Calculated properties

compound; symmetry; observed; theory; remark; result
monoclinic BeSnI4; Cm; -; HSE06+D3; -; "calculated smallest direct gap 2.68 eV; mass per unit volume 4.87 g/cm3; E_hull (compound itself excluded from the hull) 56 meV per atom"
tetragonal Lu2ScGa5O12; I41/acd; -; HSE06 hybrid DFT; -; calculated smallest direct gap 5.29 eV
monoclinic SrTaF7; P21; -; r2SCAN meta-GGA; -; calculated smallest direct gap 5.21 eV
orthorhombic AgInS2; Pna21; band gap = 1.98 eV (300 K, polarized electroreflectance); HSE06 hybrid DFT; -; calculated smallest direct gap 1.61 eV
monoclinic K3SbI; C2/m; -; HSE06 hybrid DFT; -; calculated smallest direct gap 0.67 eV
cubic KRaAs; F-43m; -; HSE06 hybrid DFT; -; calculated smallest direct gap 1.92 eV
ZrNF; Fdd2; -; r2SCAN meta-GGA; -; calculated smallest direct gap 3.28 eV
tetragonal Sr3AlO4F; I4/mcm; -; r2SCAN meta-GGA; -; calculated smallest direct gap 5.41 eV
orthorhombic GeS; -; smallest direct gap = 1.59 eV (single crystal, 295 K, photoreflectance); HSE06 hybrid DFT; -; calculated smallest direct gap 1.79 eV
trigonal Mo3O2S6; P321; -; r2SCAN+D4; -; calculated smallest direct gap 1.42 eV
BaPaO3; Pm-3m; -; HSE06 hybrid DFT; -; calculated smallest direct gap 1.46 eV
tetragonal LiYO2; I41/amd; -; HSE06 hybrid DFT; -; calculated smallest direct gap 6.00 eV
orthorhombic RbKCuP; Pnma; -; HSE06 hybrid DFT; -; calculated smallest direct gap 1.86 eV
K2CdGeO4; I-4; -; HSE06 hybrid DFT; -; calculated smallest direct gap 4.05 eV
orthorhombic CaBeF4; Cmcm; -; r2SCAN meta-GGA; -; calculated smallest direct gap 9.00 eV
orthorhombic BaHg2ZnS4; I222; -; HSE06 hybrid DFT; -; calculated smallest direct gap 2.34 eV
Ba3Cd2Zn4O9; C2/m; -; HSE06 hybrid DFT; -; calculated smallest direct gap 3.06 eV
trigonal Mg2CdF6; P-31m; -; HSE06 hybrid DFT; -; calculated smallest direct gap 7.68 eV
monoclinic CaDy2ThS6; P21/m; -; HSE06 hybrid DFT; 4f levels left out; calculated smallest direct gap 1.57 eV
orthorhombic BaBiO2I; Cmcm; -; HSE06 hybrid DFT; -; calculated smallest direct gap 4.28 eV
Ac2HfTe5; Pnma; -; HSE06 hybrid DFT; -; calculated smallest direct gap 1.16 eV
BaCu4Se3; Cmcm; -; HSE06 hybrid DFT; -; calculated smallest direct gap 0.89 eV
orthorhombic GaTeI; Pmn21; -; HSE06 hybrid DFT; -; calculated smallest direct gap 2.39 eV
monoclinic Ba2CdO2Br2; C2/m; -; HSE06 hybrid DFT; -; calculated smallest direct gap 4.92 eV